Calculated properties

| crystal | space group | system | experiment | theory | result |
|---|---|---|---|---|---|
| ZrAgYS$_4$ | Imma | - | - | r²SCAN | elastic constant (C11) 107 GPa; elastic constant (C12) 40.8 GPa; elastic constant (C13) 50.8 GPa; elastic constant (C22) 101 GPa; elastic constant (C23) 60.0 GPa; elastic constant (C33) 89.6 GPa |
| NiMn$_2$VP$_2$ | Pmc2$_1$ | - | - | r²SCAN | elastic constant (C11) 209 GPa; elastic constant (C12) 80.5 GPa; elastic constant (C13) 76.3 GPa; elastic constant (C22) 236 GPa; elastic constant (C23) 43.3 GPa; elastic constant (C33) 217 GPa |
| Ga$_6$Zn$_5$Mg | P2/m | - | - | r²SCAN | unscreened plasma energy of free electrons 10.07 eV; least unscreened plasma energy over polarisations 9.49 eV; lowest plasmon 13.44 eV; plasmonic quality −ε1/ε2 at 633 nm 1.5; sunlight absorbed by an opaque piece 11 %; daylight through a 10 nm film 9 % |
| Al$_7$Sr$_2$ | P-3m1 | - | - | r²SCAN | states at the Fermi level per eV per atom of its element (Sr 4d) 0.50; states at the Fermi level per eV per atom of its element (Al 3p) 0.30 |
| Fe$_3$Ti$_2$Si | P6$_3$/mmc | - | - | r²SCAN | field gradient Vzz (Si) -2.61 ×10²¹ V/m²; field gradient's asymmetry (Si) 0.00 |
| Mg6CuIn3 | P21/m | - | - | r²SCAN | plasma frequency 4.73 eV; rms Fermi velocity 7.20 ×10⁵ m/s; resistivity times mean free path 17.1 ×10⁻¹⁶ Ω m²; lowest plasma frequency 4.35 eV; highest plasma frequency 5.14 eV; resistivity times mean free path along best axis 14.7 ×10⁻¹⁶ Ω m² |
| Y2Ni4Ge3Sb | P-4m2 | - | - | r²SCAN | elastic constant (C11) 185 GPa; elastic constant (C12) 81.6 GPa; elastic constant (C13) 103 GPa; elastic constant (C33) 179 GPa; elastic constant (C44) 47.9 GPa; elastic constant (C66) 45.4 GPa |
| IrCrSrO$_6$ | P312 | - | - | r²SCAN | quadrupole coupling size (Cr) 13.4 MHz; highest NQR line (Cr) 6.87 MHz; field gradient Vzz (O) 5.98 ×10²¹ V/m²; field gradient's asymmetry (O) 0.55; quadrupole coupling size (O) 3.70 MHz; highest NQR line (O) 1.06 MHz |
| WTiCe$_2$N$_6$ | P2$_1$/c | - | - | r²SCAN | energy of formation -1.38 eV per atom |
| GaZnSc | P6$_3$/mmc | - | - | r²SCAN | bulk modulus 91 GPa |
| V$_4$Bi$_3$GdO$_{16}$ | C222 | - | - | r²SCAN | sizes of spin moments (with spin-orbit coupling, Gd) 6.86 μB; net spin moment (with spin-orbit coupling) 6.97 μB per formula unit |
| Pd$_4$Y$_3$As$_4$ | Immm | - | - | r²SCAN | nearest neighbours (Pd–As) 2.51 Å; nearest neighbours (Y–As) 2.98 Å |
| Bi$_4$In$_2$LaBa$_2$ | C2/m | - | - | r²SCAN+rVV10 | band centre from the Fermi level (filled shells, In 5s) -5.67 eV; electrons per atom (filled shells, In 5p) 1.8; electrons per atom (filled shells, Bi 6s) 1.7; band centre from the Fermi level (filled shells, Bi 6s) -11.11 eV; electrons per atom (filled shells, Bi 6p) 3.9; band centre from the Fermi level (filled shells, Bi 6p) -2.51 eV |
| triiron silicide | P4/mmm | - | Fe3Si (Fm-3m): volume 11.24 Å³/atom (diffraction) | r²SCAN | volume 11.5 Å³ per atom |
| Sn$_2$PdIrSr | P4/nmm | tin-119 Mössbauer spectra | - | r²SCAN | mean isomer shift against CaSnO3 or SnO2 1.71 mm/s |
| RuNiP | P4/nmm | - | - | r²SCAN | colour CIELAB (L*) 78; colour CIELAB (a*) 0.00; colour CIELAB (b*) 8; colour CIELAB (C*) 8 |
| YCu2 | P6/mmm | - | - | r²SCAN | interband ε2 (0.5 eV) 82; interband ε2 (0.75 eV) 61; interband ε2 (1 eV) 41; interband ε2 (1.25 eV) 28; interband ε2 (1.5 eV) 19; interband ε2 (2 eV) 7.2 |
| Ba$_2$SiPo$_2$S$_2$ | P2$_1$/m | - | - | r²SCAN+rVV10 | distance to the next valence band 0.52 eV |
| Ni$_2$LaBaSb$_2$ | P-3m1 | - | - | r²SCAN+rVV10 | states at the Fermi level per eV per atom of its element (Ba 5d) 0.13; states at the Fermi level per eV per atom of its element (La 5d) 0.26; states at the Fermi level per eV per atom of its element (La 4f) 0.047; states at the Fermi level per eV per atom of its element (Ni 3d) 0.53; states at the Fermi level per eV per atom of its element (Sb 5s) 0.009; states at the Fermi level per eV per atom of its element (Sb 5p) 0.29 |
| RuTlKF$_6$ | I-4m2 | - | - | r²SCAN | energy of formation -2.31 eV per atom |
| TaZn2In | P4/mmm | - | - | r²SCAN | absorption of a small sphere in water (400 to 700 nm) 12 μm²/μm³; absorption of a small sphere in water (700 to 1350 nm) 7.3 μm²/μm³ |
| Zn$_4$Pt$_3$Ir | P4/mmm | - | - | r²SCAN | resistivity times mean free path along worst axis 10.6 ×10⁻¹⁶ Ω m² |
| ZnLaBa$_2$Se$_5$ | Cmc2$_1$ | - | - | r²SCAN+rVV10 | mean Bader charge (Ba) 1.45 e; mean Bader charge (La) 1.85 e; mean Bader charge (Zn) 0.75 e; mean Bader charge (Se) -1.10 e |
| Au$_8$CuPt$_2$ | C2/m | - | - | r²SCAN | nearest neighbours (Au–Au) 2.81 Å; nearest neighbours (Cu–Au) 2.81 Å; nearest neighbours (Pt–Au) 2.83 Å |
| Mn$_4$CuS$_8$ | F-43m | - | - | r²SCAN + SOC | spin magnetisation 0.65 T |
| MoGaSr$_2$O$_6$ | P2$_1$/c | - | - | r²SCAN+U shifted to the HSE06 gap | refractive index at 589 nm (nearly perpendicular to the ab plane) 1.79; refractive index at 589 nm (at 6° from a) 2.03; refractive index at 589 nm (along b) 2.01 |
| Cu$_4$SrSb$_2$ | R-3m | - | - | HSE06 | calculated band gap with spin-orbit coupling 0.00 eV |
| K$_3$RbCs$_2$F$_6$ | C2/m | - | - | r²SCAN shifted to the HSE06 gap | refractive index at long wavelengths 1.46; electronic permittivity 2.12; refractive index at 589 nm 1.47; birefringence at long wavelengths 0.003; birefringence at 589 nm 0.004; Abbe number 85 |
| Cu$_2$LaSi | P6$_3$/mmc | - | - | r²SCAN | wavelength (dip in reflectance) 410 nm; reflectance (dip in reflectance) 34 % |
| ScCuLa2S5 | Cmc21 | - | - | HSE06 | calculated least direct gap 1.04 eV; calculated band gap with spin-orbit coupling 0.90 eV |
| GaSr$_3$N$_3$ | P6$_3$/m | - | - | r²SCAN | nearest neighbours (Ga–N) 1.91 Å; nearest neighbours (Sr–N) 2.55 Å |
| Ga$_3$Cu$_2$NiZrHf$_2$ | Amm2 | - | - | r²SCAN | electrons per atom (filled shells, Hf 5d) 3.1; band centre from the Fermi level (filled shells, Hf 5d) -2.28 eV; electrons per atom (filled shells, Zr 4d) 3.1; band centre from the Fermi level (filled shells, Zr 4d) -2.09 eV; electrons per atom (filled shells, Ni 3d) 8.8; band centre from the Fermi level (filled shells, Ni 3d) -2.32 eV |